| compound | symmetry | functional | volume [Å³/atom] | expt. |
|---|---|---|---|---|
| YScAu4Zn2 | R-3m, No. 166 | r²SCAN | 18.6 | - |
| K2BiInS4 | P2/m, No. 10 | r2SCAN+rVV10 | 25.3 | - |
| ZnMn3N2 | P6_3/mmc, No. 194 | r²SCAN | 11.0 | - |
| Ca2MgTaO6 | P2_1/c, No. 14 | r²SCAN | 12.0 | - |
| Mg8CuAu2 | C2/m | r²SCAN | 19.2 | - |
| CaAuSi | Pnma, No. 62 | r²SCAN | 20.1 | - |
| YSc5Ni2 | Cmcm | r²SCAN | 21.9 | - |
| C14H6Dy2K2O18 | P-1, No. 2 | r2SCAN+rVV10 | 11.4 | volume = 11.81 Å³/atom (293 K, diffraction) |